DFT results

Task: estimate the LDA result for LiSeS7 (Cm).
Answer: atomic volume 20 A^3/atom

Q: What does PET-OMAD-S (machine-learned potential) give for tetragonal CO₂ (P4₃2₁2, No. 96)?
A: The atomic volume is 8 A^3/atom.
Measurements on CO2 (Pa-3) find a volume of 14.82 Å³/atom (150 K, diffraction).

Q: What does SevenNet-0 (machine-learned potential) give for rhombohedral MgSbO₃ (R3̄, No. 148)?
A: The atomic volume is 13 A^3/atom.

Task: estimate the PET-MAD-S 1.6 (machine-learned potential) result for trigonal GaNbN₂ (P3m1, No. 156).
Answer: atomic volume 12 A^3/atom

Q: What does PBEsol give for tetragonal Ag₄TeSe₅ (I4/m, No. 87)?
A: The atomic volume is 21 A^3/atom.

Q: What does r2SCAN give for CuPt-ordered GaInP₂?
A: The atomic volume is 23 A^3/atom.

Q: What does HISS give for cubic Zn₂AgCu (Fm3̄m, No. 225)?
A: The atomic volume is 14 A^3/atom.

Task: estimate the HSE06 result for cubic PdLiP (F4̄3m, No. 216).
Answer: atomic volume 15 A^3/atom

Task: estimate the r2SCAN result for tetragonal Pd₃NbMg₂ (P4/mmm, No. 123) ((100) in-plane biaxial strain of +1%).
Answer: atomic volume 16 A^3/atom

Q: What does HSE06 give for orthorhombic HfSc₂Te₄ (Cmmm, No. 65)?
A: The atomic volume is 28 A^3/atom.

Q: What does HSE06 give for tetragonal AgBa₄LiC₂O₁₀ (I4̄2m, No. 121)?
A: The atomic volume is 15 A^3/atom.

Task: estimate the GFN1-xTB (tight binding) result for zinc-blende GaN.
Answer: atomic volume 13 A^3/atom
In the lab, GaN (P63mc) shows a volume of 11.52 Å³/atom (diffraction).